{"compound": "Ga3Al2Sb5", "space_group": "R3m", "method": "HSEsol", "computed smallest direct gap [eV]": 1.048, "observed": "Al0.4Ga0.6Sb (alloy, F-43m): band gap = 1.16 eV (300 K, cast ingot, p-type 8.6e17 to 2.8e18 cm-3, optical)"}
{"compound": "BaSnN2C2S2Cl2", "space_group": "Pm", "system": "ε_biax = +0.8% in the (001) plane", "method": "HSE06@PBE", "remark": "doubtful: the step to a band edge, which was taken from another method's bands, may not hold here", "computed smallest direct gap [eV]": 3.715}
{"compound": "CuCd2GaS4", "space_group": "I-42m", "system": "-3.6% biaxial strain in the (100) plane, other dimensions held", "method": "GGA-PBE", "computed smallest direct gap [eV]": 0.789}
{"compound": "W2MoS3Se3", "space_group": "Cm", "system": "-0.75% biaxial strain in the (001) plane", "method": "GFN1-xTB (tight binding)", "computed smallest direct gap [eV]": 1.750}
{"compound": "PbHgSeTe", "space_group": "P3m1", "method": "HSE", "computed smallest direct gap [eV]": 0.695}
{"compound": "Sr2TiSnO6", "space_group": "I4/m", "system": "ε_biax = +1.2% in the (001) plane", "method": "r²SCAN", "computed smallest direct gap [eV]": 3.185}
{"compound": "magnesium germanium nitride", "space_group": "P3m1", "method": "WC", "remark": "doubtful: the gap is so narrow that the bands may be crossed or inverted", "computed smallest direct gap [eV]": 0.068, "observed": "MgGeN2 (Pna21): band gap = 4.28 eV (film, optical transmittance)"}
{"compound": "InAlSb2", "space_group": "P-4m2", "method": "GGA-PBE", "computed smallest direct gap [eV]": 0.519}
{"compound": "Mg3S2Se", "space_group": "Cm", "method": "HSE", "computed smallest direct gap [eV]": 4.042}
{"compound": "MgGa2GeN4", "space_group": "Pmm2", "system": "ε_biax = -1% in the (001) plane", "method": "mBJ", "computed smallest direct gap [eV]": 2.270}
{"compound": "tungsten disulphide", "system": "free-standing 2D crystal, biaxial in-plane strain ε = +1%", "method": "HSE06@PBE", "computed smallest direct gap [eV]": 2.190}
{"compound": "SiGeAs2O", "space_group": "P21", "method": "MS2", "computed smallest direct gap [eV]": 1.422}
{"compound": "Mo2Se3Te", "space_group": "Imm2", "method": "r2SCAN+rVV10", "computed smallest direct gap [eV]": 0.966, "observed": "Mo2Se3Te (alloy, P63/mmc): optical gap = 1.42 eV (1 layer, photoluminescence peak)"}
{"compound": "LiNbO3-type ZnGeO3", "space_group": "R3c", "system": "+2% biaxial strain in the (0001) plane, other dimensions held", "method": "PBE+D3", "computed smallest direct gap [eV]": 0.876}
{"compound": "Sc3Al2N5", "space_group": "C2/m", "system": "under uniaxial strain of -0.75% in the [100] direction", "method": "AM05", "computed smallest direct gap [eV]": 1.478}
{"compound": "potassium lutetium sulfide", "space_group": "R-3m", "system": "+3% biaxial (10-10) strain at constant perpendicular cell length", "method": "PBEsol+D3(BJ)", "computed smallest direct gap [eV]": 2.882}
{"compound": "In2Ga2Se3Te", "space_group": "P3m1", "method": "HSE06@PBE", "computed smallest direct gap [eV]": 0.755}
{"compound": "Li2PdH4", "space_group": "I4/mmm", "method": "GW (G0W0@PBE)", "computed smallest direct gap [eV]": 3.387}
{"compound": "hafnium disulphide", "space_group": "P63/mmc", "method": "rev-vdW-DF2", "remark": "doubtful: the gap is so narrow that the bands may be crossed or inverted", "computed smallest direct gap [eV]": 0.876}
{"compound": "TlCu2Br3", "space_group": "Cmcm", "system": "keeping the CsCu2Br3 lattice", "method": "r²SCAN", "computed smallest direct gap [eV]": 1.900}
{"compound": "HfZrAs2I2", "system": "free-standing 2D crystal", "method": "PBE0@PBE", "computed smallest direct gap [eV]": 2.197}
{"compound": "cubic SrZrO3", "space_group": "Pm-3m", "system": "at 7.5 GPa", "method": "PBE0@PBE", "computed smallest direct gap [eV]": 6.292}
{"compound": "Mg2SnGeN4", "space_group": "Pc", "system": "ε_biax = +1% in the (001) plane", "method": "GGA-PBE", "computed smallest direct gap [eV]": 1.883}
{"compound": "zinc-blende gallium antimonide", "space_group": "F-43m", "system": "ε_biax = -1% in the (001) plane", "method": "GGA-PBEsol", "remark": "doubtful: the gap is so narrow that the bands may be crossed or inverted", "computed smallest direct gap [eV]": 0.106, "observed": "unstrained GaSb (ZnS type, F-43m): band gap = 0.7 eV (298 K)"}
{"compound": "MgGe2TeO6", "space_group": "Fm-3m", "method": "HSE", "computed smallest direct gap [eV]": 3.336}
{"compound": "Bi2SeTe2", "system": "sheet", "method": "HSE", "computed smallest direct gap [eV]": 1.734}
{"compound": "SnSiO4", "space_group": "P2", "system": "ε_biax = -1.2% in the (100) plane", "method": "GGA-PBEsol", "computed smallest direct gap [eV]": 2.148}
{"compound": "ScInN2", "space_group": "P4/mmm", "system": "+3.38% shear, axes [100] and [001]", "method": "HSE", "computed smallest direct gap [eV]": 1.964}
{"compound": "In2SeS", "system": "sheet", "method": "HSE06@PBE", "computed smallest direct gap [eV]": 2.440}
{"compound": "luzonite-type In3GaAs4", "space_group": "P-43m", "method": "HSE", "computed smallest direct gap [eV]": 0.800, "observed": "In3GaAs4 (alloy, F-43m): band gap = 0.57 eV (13 K, photoluminescence)"}
{"compound": "BaMoS4", "space_group": "I41/a", "method": "AM05", "computed smallest direct gap [eV]": 1.124}
{"compound": "Li4TeSeO8", "space_group": "Amm2", "system": "+3% biaxial strain in the (001) plane", "method": "HSE06@PBE", "computed smallest direct gap [eV]": 4.502}